Compound & Symmetry & Case & Functional & Remark & Result & experiment \\
\hline
OsAl₂B₂ (osmium aluminum boride) & P4/mbm & on the lattice of FeAl2B2 & PBEsol & - & stiffness matrix element C33 502.7 GPa; stiffness matrix element C44 118.2 GPa; Poisson's ratio (Hill) 0.279; polycrystalline longitudinal sound velocity 7.846 km s⁻¹; polycrystalline shear wave velocity 4.347 km s⁻¹; Debye temperature from elastic wave velocities 682.0 K & - \\
K2CuCl3 & I4/mmm & - & MACE-MPA-0 (machine-learned potential) & - & formation enthalpy -1.39 eV/atom & - \\
Pb₂SnZnSe₄ (lead tin zinc selenide) & Pm & - & PET-OMat-S (machine-learned potential) & without LO-TO splitting & highest phonon wavenumber at q = 0 (without LO–TO splitting) 197 1/cm & - \\
MoNi₇ intermetallic & Fm3̄m & -3% biaxial strain in the (001) plane & MACE-MPA-0 (machine-learned potential) & - & strain energy per atom 18.70 meV/atom; average in-plane stress (σxx + σyy)/2 (tensile > 0) -9.527 GPa & - \\
ilmenite-type LiNbO3 & R-3 & +1.5% uniaxial strain along [1-100] & mBEEF & doubtful & electron effective mass m* 2.25 m_0 & - \\
C₁₀H₄F₃NO₂S & P2₁/c & at 8 GPa & DD-r²SCANH & - & calculated bandgap 4.70 eV & - \\
La3RhZn3Sn2 & P-62m & - & PET-MAD-S 1.6 (machine-learned potential) & - & formation enthalpy -0.68 eV/atom & - \\
TaVSi₂As₂ & P4mm & - & r²SCAN-L & - & electronic DOS in a window of about ±0.2 eV centered on the Fermi energy 0.262 states/eV per atom & - \\
cubic pyrochlore Pb₂Ta₂O₇ & - & - & MACE-MPA-0 (machine-learned potential) & - & formation enthalpy -2.43 eV/atom & - \\
Fe2Ga2O5 & P-3m1 & spins alternating (11-20) planes & LDA & - & electronic DOS in a window of about ±0.4 eV centered on the Fermi energy 0.655 states/eV per atom; maximum local spin moment 3.519 Bohr magnetons & - \\
C₄H₁₀N₂S₄ & P2₁/c & at 8 GPa & rVV10 & doubtful: the k-mesh, or the interpolation on it, may be too coarse & atomic volume 8.8 Å^3/atom & - \\
HfAgF6 & P4/mmm & P4/mmm order with 33% unlike pairs & r²SCAN-L & - & electronic DOS in a window of about ±0.4 eV centered on the Fermi energy 0.128 states/eV per atom & - \\
CoTiO₃ (cobalt titanium oxide) & Pnma & - & evGW0@r²SCAN & - & calculated bandgap 2.12 eV & CoTiO3 (R-3): band gap = 2.2 eV \\
Mg3RuPd2Ge3 & P-62m & - & PBEsol & - & formation enthalpy -0.49 eV/atom & - \\
Cs2VBr4I2 & I4/mmm & - & PBEsol+SOC & - & maximum local spin moment 1.169 Bohr magnetons; maximum absolute m_orb over all atomic sites 0.125 Bohr magnetons & - \\
PbIn2SnO6 & R-3 & at 6 GPa & r²SCANh & - & calculated bandgap 2.95 eV & - \\
Au₅GaP (gold gallium phosphide) & P4/mmm & - & HSE06 & - & electronic DOS in a window of about ±0.2 eV centered on the Fermi energy 0.283 states/eV per atom & - \\
Y6Ag4AlGa & C2/m & - & r2SCAN & - & electronic DOS in a window of about ±0.4 eV centered on the Fermi energy 0.727 states/eV per atom & - \\
CsCNS & Pbcm & - & HSE06@PBE & - & calculated bandgap 5.18 eV & - \\
Ti2W5 & Fmmm & - & PET-OMat-S (machine-learned potential) & - & formation enthalpy -0.03 eV/atom & - \\
TaNi7 & I4/mmm & on the lattice of TaPd7 & AM05 & - & electronic DOS in a window of about ±0.2 eV centered on the Fermi energy 1.531 states/eV per atom; spin polarization around the Fermi energy -47.36 %; maximum local spin moment 0.557 Bohr magnetons & - \\
Mg₂Hg₂S₃Se & R3̄m & - & MS0 & - & formation enthalpy -0.73 eV/atom & - \\
WRh₃ intermetallic & P6₃/mmc & - & r2SCAN & - & atomic volume 14.0 Å^3/atom & volume = 14.00 Å³/atom (diffraction) \\
InCuO & P21/m & - & PBEsol & - & atomic volume 16.5 Å^3/atom & - \\
Mo₂SSe₃ & P3m1 & - & LDA & - & calculated direct gap Eg,dir 1.261 eV & - \\
YTiTaO₆ (yttrium titanium tantalum oxide) & P3̄1c & - & SevenNet-l3i5 (machine-learned potential) & without LO-TO splitting & highest phonon wavenumber at q = 0 (without LO–TO splitting) 726 1/cm & - \\
In₂Al₄N₅P & P3m1 & - & r2SCAN & - & atomic volume 13.5 Å^3/atom & - \\
TaSi₃CGe₃ & P3m1 & - & GFN1-xTB (tight binding) & - & electronic DOS in a window of about ±0.2 eV centered on the Fermi energy 0.414 states/eV per atom; G_VRH 35.84 GPa; aggregate Young's modulus Y (VRH) 95.02 GPa; stiffness matrix element C11 143.4 GPa; stiffness matrix element C12 73.38 GPa; stiffness matrix element C13 49.09 GPa & - \\
ZrPtSSe₃ & Pm & - & BEEF-vdW & - & lowest zone-center optical phonon frequency (negative if imaginary) 75.21 1/cm & - \\
Ce₂ZnNiN (cerium zinc nickel nitride) & P4/mmm & - & HSE06 & - & electronic DOS in a window of about ±0.2 eV centered on the Fermi energy 0.964 states/eV per atom; G_VRH 48.08 GPa; aggregate Young's modulus Y (VRH) 125.8 GPa; stiffness matrix element C11 204.6 GPa; stiffness matrix element C12 55.64 GPa; stiffness matrix element C13 75.90 GPa & - \\
CsHgAs₃O₆ & R3 & - & r2SCAN & - & formation enthalpy -1.24 eV/atom & - \\
Zr6CN5 & C2/m & -1% uniaxial strain along [010] & r2SCAN & - & maximum distance from Zr to its first-shell neighbors 2.345 Å; ⟨ε⊥⟩ 0.246 % & - \\